First-principles data

[r²SCAN] GeInLa₂ (No. 11): volume = 30.0 Å³ per atom
[r²SCAN+U] Cu₂O₅Y₂ (No. 12): volume = 12.2 Å³ per atom; vs experiment: Cu2O5Y2 (Pna21): volume 13.07 Å³/atom (diffraction)